Rb2PdF5 [P4/mmm]; HSE06; density of states within about 0.2 eV of the Fermi energy: 0.055 states/eV per atom; arithmetic mean of the Voigt and Reuss shear moduli: 10.71 GPa; E_VRH: 27.62 GPa; C11: 33.79 GPa; C12: 5.70 GPa; C13: 9.37 GPa
HfTi2Te6 [P-31m], -2% biaxial strain in the (0001) plane; rVV10; softest optical mode frequency at q = 0 (negative if unstable): 68.06 cm-1
CsSrSb2As2 [Pm]; WC; density of states within about 0.2 eV of the Fermi energy: 0.327 states/eV per atom
MgAg2SiTe4 [I-42m], -2% biaxial strain in the (100) plane; HSE06; calculated band gap E_g: 1.37 eV
Sr2Au4ZnAgAl4 [C2/m], at 0.5 GPa; PET-MAD-S 1.6 (machine-learned potential) (remark: without LO-TO splitting); highest phonon wavenumber at q = 0 (without LO–TO splitting): 298 cm-1
RbSrCaO6I [R3], at 10 GPa; PBEsol; softest optical mode frequency at q = 0 (negative if unstable): 104.1 cm-1; mean electronic dielectric constant ε_∞: 3.444; n_∞ (orientational average): 1.856; signed birefringence (n_ε − n_ω): -0.003
ScPtZn2 [Fm-3m]; optB86b-vdW; density of states within about 0.2 eV of the Fermi energy: 0.361 states/eV per atom; average v_F: 6.444 10⁵ m/s
Na2BaSrP2 [P-4m2]; HISS (remark: without LO-TO splitting); highest phonon wavenumber at q = 0 (without LO–TO splitting): 235 cm-1
PtTe [R-3m]; optB88-vdW; mean atomic volume: 24.6 Å³/atom [experiment: volume 22.65 Å³/atom (diffraction)]
ordered In0.25Ga0.75As0.25Sb0.75 [Cm]; OFR2; mean atomic volume: 22.7 Å³/atom
V2PtS4Se2 [P3m1], on the lattice of Sn2PtS4Se2; r2SCAN+D3(BJ); mean nearest-neighbour distance: 2.461 angstrom; average distance from the V site to its 6 nearest neighbors: 2.482 angstrom
In3GaTe4 [Cmcm]; HSE06; unit cell dimension a: 12.18 angstrom; lattice constant b: 7.012 angstrom; length of lattice vector c: 12.16 angstrom; mass density: 5.915 g/cm^3; mean nearest-neighbour distance: 2.861 angstrom
BaLaTi2O6 [P4/mmm]; PBEsol; C33: 352.9 GPa; C44: 97.19 GPa; Poisson's ratio (Hill): 0.269; polycrystalline longitudinal sound velocity: 7.175 km/s; v_t (polycrystal): 4.036 km/s; Θ_D (elastic): 580.5 K
LiAgAl2Se4 [I-42m]; PBEsol (remark: doubtful); hole conductivity effective mass (directional harmonic mean): 0.859 mₑ
ordered In0.2Al0.8P0.6As0.4 [I-4m2], on the lattice of InGa4P3As2; HSE06; softest optical mode frequency at q = 0 (negative if unstable): 59.75 cm-1
A-type Y2O3 [P-3m1], +2.4% biaxial strain in the (0001) plane; DD-r2SCANH; calculated min. direct gap: 7.074 eV [experiment: unstrained Y2O3 (bixbyite, Ia-3): band gap 5.5 eV]